{"compound": "PtCu2 (10-10)", "space_group": "P-3m1", "system": "9.2 Å thin film", "method": "rVV10", "calculated bandgap [eV]": 0.00}
{"compound": "MoAl (100)", "space_group": "P4/nmm", "system": "9.6 Å thin film", "method": "WC", "calculated bandgap [eV]": 0.00}
{"compound": "Ca2Pd2Au3", "space_group": "C2/m", "method": "r2SCAN+SOC", "calculated bandgap [eV]": 0.00}
{"compound": "Al4PN3", "space_group": "Pm-3m", "method": "QSGW", "calculated bandgap [eV]": 2.28}
{"compound": "CaLa2HfO6 (010)", "space_group": "P21/c", "system": "11.9 Å thin film", "method": "HISS+SOC", "calculated bandgap [eV]": 5.13}
{"compound": "Zr4CN3 (110)", "space_group": "P4/mmm", "system": "11.5 Å thin film", "method": "HSEsol", "calculated bandgap [eV]": 0.00}
{"compound": "TiW2Mn (110)", "space_group": "F-43m", "system": "8.6 Å thin film", "method": "BLYP", "calculated bandgap [eV]": 0.00}
{"compound": "Ag3Al (100)", "space_group": "C2/m", "system": "4.0 Å thin film", "method": "r²SCAN", "calculated bandgap [eV]": 0.00}
{"compound": "Ni2ZrGe2 (100)", "space_group": "I4/mmm", "system": "3.8 Å thin film", "method": "HSE", "calculated bandgap [eV]": 0.00}
{"compound": "KHSe", "space_group": "Cc", "method": "GGA-PBEsol", "calculated bandgap [eV]": 2.58}
{"compound": "TiMoSi (001)", "space_group": "Pnma", "system": "4.0 Å thin film", "method": "HISS", "calculated bandgap [eV]": 0.00}
{"compound": "BaIr (11-20)", "space_group": "P63/mmc", "system": "5.3 Å thin film", "method": "GGA-PBEsol", "calculated bandgap [eV]": 0.00}
{"compound": "ThAsS", "space_group": "P4/nmm", "method": "SG4", "calculated bandgap [eV]": 0.00}
{"compound": "PbMn2O6 (11-20)", "space_group": "P-31m", "system": "9.8 Å thin film", "method": "HSE12s", "remark": "not the ground state", "calculated bandgap [eV]": 0.00}
{"compound": "MgHf4N5", "system": "(001) film, about 9 Å thick ({100} on the underlying cubic axes)", "method": "HSE", "calculated bandgap [eV]": 0.00}
{"compound": "TiSn3S3Se5", "space_group": "Pm", "system": "two-dimensional crystal, 1 monolayer", "method": "HSE06+D3", "calculated bandgap [eV]": 0.89}
{"compound": "Ca2LaTaO6 (010)", "space_group": "C2/m", "system": "8.8 Å thin film", "method": "r2SCAN+D3(BJ)-ATM", "remark": "doubtful: the cells may differ in a second way, such as a distortion that only some of them made, so their differences needn't come from the stated change", "calculated bandgap [eV]": 2.77}
{"compound": "SrCa4Au2", "system": "slab model of the (001) surface, ~8 Å thick, indexed on the ordered crystal's axes, outermost Ca replaced by Ba", "method": "GGA-PBEsol", "calculated bandgap [eV]": 0.00}
{"compound": "RhPtNiGa", "space_group": "F-43m", "system": "(110) surface, 6.3 Å film", "method": "HSE", "calculated bandgap [eV]": 0.00}
{"compound": "PtS2", "space_group": "R-3m", "system": "two-dimensional crystal, 1 monolayer", "method": "DFT-LDA", "calculated bandgap [eV]": 1.76, "expt.": "PtS2 (1T layered, P-3m1): band gap = 1.03 eV (few layers, film, 3.8 nm, 77 K, STS)"}
{"compound": "CsLiPbSe2 (110)", "space_group": "C2/m", "system": "8.6 Å thin film", "method": "HSE03+SOC", "calculated bandgap [eV]": 2.20}
{"compound": "HfZrCoAs (001)", "space_group": "P21/m", "system": "14.0 Å thin film", "method": "PBEsol+DMFT", "calculated bandgap [eV]": 0.00}
{"compound": "ZrNi2Cu", "space_group": "I4/mmm", "system": "(100) surface, 7.6 Å film", "method": "GGA-PBEsol", "calculated bandgap [eV]": 0.00}
{"compound": "ordered Cd0.5Hg0.25Mg0.25Te", "space_group": "P1", "method": "GW (G₀W₀@PBEsol)", "calculated bandgap [eV]": 1.13}
{"compound": "Na2ZrSe3 (010)", "space_group": "C2/m", "system": "17.9 Å thin film", "method": "HSE", "calculated bandgap [eV]": 1.86}
{"compound": "BaIrPdIn2 (100)", "space_group": "P4/nmm", "system": "9.3 Å thin film", "method": "HSE", "calculated bandgap [eV]": 0.00}
{"compound": "TaVGe", "space_group": "P-62m", "method": "HSE", "calculated bandgap [eV]": 0.00}
{"compound": "AgIn12Bi6", "space_group": "R-3", "system": "(0001) surface, 9.2 Å film", "method": "r²SCAN", "calculated bandgap [eV]": 0.00}
{"compound": "La2InGa", "space_group": "Fm-3m", "method": "r2SCAN+D3(BJ)-ATM", "calculated bandgap [eV]": 0.00}
{"compound": "MgCu2 (10-10)", "space_group": "P63/mmc", "system": "12.8 Å thin film", "method": "GGA-PBEsol", "calculated bandgap [eV]": 0.00, "expt.": "bulk MgCu2 (Fd-3m): band gap = 0 eV (a metal, no gap)"}
{"compound": "ordered Zr1.5Ti2.5CoAg3", "space_group": "I4mm", "method": "GGA-PBEsol", "remark": "doubtful: it relaxed to a cell whose proportions differ from the given one's by over 8%", "calculated bandgap [eV]": 0.00}
{"compound": "Fe2TlS2", "space_group": "I4/mmm", "method": "HSE", "calculated bandgap [eV]": 0.00}